DFT-PBEsol predicts that Nb2NiSi2 in P4/mbm has an elastic constant C33 of 267.9 GPa, an elastic constant C44 of 150.5 GPa, a Poisson's ratio (Hill average) of 0.289, a longitudinal speed of sound in a polycrystal of 6.924 km/s, a transverse speed of sound in a polycrystal of 3.773 km/s and an elastic Debye temperature of 518.2 K.
PET-OMat-S (machine-learned potential) predicts that lithium thallium bismuth bromide (Li2TlBiBr6) in R-3 has an elastic constant C44 of 4.60 GPa, a Poisson's ratio (Hill average) of 0.291, a longitudinal speed of sound in a polycrystal of 2.196 km/s, a transverse speed of sound in a polycrystal of 1.192 km/s and an elastic Debye temperature of 121.3 K.
DFT-PBEsol gives the La-Ag-Au compound La2AgAu in R3m a density of states within about 0.2 eV of the Fermi level of 1.300 states/eV per atom, a mean Fermi velocity of 1.793 10⁵ m/s, an elastic constant C11 of 53.69 GPa, an elastic constant C12 of 48.29 GPa, an elastic constant C13 of 56.38 GPa and an elastic constant C33 of 71.95 GPa.
DFT (LDA) predicts that AlB2-type NbB2 in P6/mmm has a volume of 8.9 Å³/atom.
r²SCAN-L predicts that C5 Nb2 Si2 Ti1 in R3m (same cell size and shape as HfNb2Si2C5) has a density of states within about 0.2 eV of the Fermi level of 0.411 states/eV per atom.
DFT-HSE06 predicts that aluminum tin telluride (AlSnTe3) in P-31m (+1% (0001) biaxial strain) has a theoretical smallest direct gap of 1.266 eV.
PET-OMat-S (machine-learned potential) predicts that Ca2AgIn in P4/mmm has a formation energy of -0.40 eV/atom.
DFT-r2SCAN predicts that O5 Se1 Ti6 in P-62m (-2% (10-10) biaxial strain) has a lowest optical phonon at the zone centre (negative if imaginary) of 180.5 cm⁻¹.
DFT-PBEsol predicts that NiPtF6 in R-3 (-1.5% biaxial strain in the (10-10) plane) has a lowest optical phonon at the zone centre (negative if imaginary) of 158.1 cm⁻¹.
optB86b-vdW gives zirconium palladium phosphide (ZrPdP) in P-62m a density of states within about 0.2 eV of the Fermi level of 0.675 states/eV per atom.
DFT-HSE06 gives cesium rubidium potassium hydride (Cs2RbKH4) in Cmmm a formation energy of -0.17 eV/atom.
DFT-r2SCAN gives niobium cobalt silicide (NbCoSi) in P4/nmm a theoretical band gap of 0.00 eV.
PET-OMat-S+D3(BJ) (machine-learned potential) gives Br1 I1 S2 Sc2 in Pmm2 a formation energy of -1.95 eV/atom.
DFT (LDA) gives AlB2-type yttrium diboride in P6/mmm a lowest optical phonon at the zone centre (negative if imaginary) of 360.7 cm⁻¹.
DFT-PBEsol gives CaAu in Cmcm a density of states within about 0.2 eV of the Fermi level of 0.572 states/eV per atom and a mean Fermi velocity of 5.348 10⁵ m/s.
optPBE-vdW predicts that As1 Ga1 In1 Sb1 in P4mm ((001) plane strained biaxially by +1.5%, remaining dimensions unchanged) has a density of states within about 0.2 eV of the Fermi level of 0.393 states/eV per atom, a mean Fermi velocity of 7.424 10⁵ m/s, an energy relative to the unstrained cell of 3.091 meV/atom and a mean in-plane stress, positive in tension of 1.200 GPa.
DFT-HSE06 gives beryllium zinc telluride (BeZn3Te4) in P-43m (+1.5% (111) biaxial strain) a theoretical band gap of 2.49 eV.
DFT-HSE06 gives cesium palladium bromide (CsPdBr3) in C2/m ((100) plane strained biaxially by +4.5%, remaining dimensions unchanged) a theoretical band gap of 2.65 eV.
WC predicts that yttrium lutetium niobium oxide (YLuNb2O8) in I-4 has a formation energy of -3.39 eV/atom.
HSE12 predicts that Nb2MnRu in Fm-3m has a bulk modulus of 252 GPa.
DFT (LDA) gives lanthanum silver indium oxide (LaAg2InO4) in P-3m1 (remark: without LO-TO splitting) a highest zone-center phonon of 654 cm-1.
GFN1-xTB (tight binding) predicts that Al2 As2 Ga1 P1 in I-4m2 has a lowest optical phonon at the zone centre (negative if imaginary) of 64.19 cm⁻¹.
DFT-r2SCAN predicts that CaAuHg3 in I4mm (on the lattice of CaAuZn3) has a mean distance to the nearest neighbour of 2.635 Å and a mean distance from the Hg site to its first shell of neighbours of 2.728 Å.
DFT-HSE06 gives tungsten tantalum silicide (W3TaSi8) in P4/mmm a theoretical band gap of 0.00 eV.
MACE-MPA-0+D3(BJ) (machine-learned potential) gives half-Heusler HfPdSn (pressurized to 1 GPa) a volume of 20.8 Å³/atom. In the lab, HfPdSn (F-43m) at ambient pressure shows a volume of 20.83 Å³/atom (diffraction).
r²SCAN+rVV10 predicts that Ge1 Ni2 S4 in I-42m has a volume of 18.0 Å³/atom.
DFT (LDA) gives copper lanthanum nitride (CuLa2N2) in I4/mmm a density of states within about 0.2 eV of the Fermi level of 0.356 states/eV per atom.
DFT-r2SCAN predicts that zinc-blende cadmium(II) telluride in F-43m has a volume of 35.3 Å³/atom. Experiment gives CdTe (F-43m) a volume of 34.01 Å³/atom (diffraction).
DFT-HSE06 predicts that cesium aluminum hydride (Cs2AlH5) in P4/mmm has a lowest optical phonon at the zone centre (negative if imaginary) of 54.31 cm⁻¹.
WC predicts that Cs1 Ge1 I6 Sb1 in P312 has a theoretical smallest direct gap of 2.385 eV.
DFT-r2SCAN gives Al2 Ge1 O6 Zn1 in R3 (same cell size and shape as ZnAl2SnO6) a mean distance to the nearest neighbour of 1.917 Å and a mean distance from the Ge site to its 6 nearest neighbours of 1.937 Å.
PET-OMAD-S (machine-learned potential) predicts that Al1 Ga2 Ge2 Ir1 Sc3 in Amm2 has a shear modulus (Hill average) of 61.71 GPa, a Young's modulus (Hill average) of 154.7 GPa, a Poisson's ratio (Hill average) of 0.253, a longitudinal speed of sound in a polycrystal of 5.198 km/s, a transverse speed of sound in a polycrystal of 2.988 km/s and an elastic Debye temperature of 383.9 K.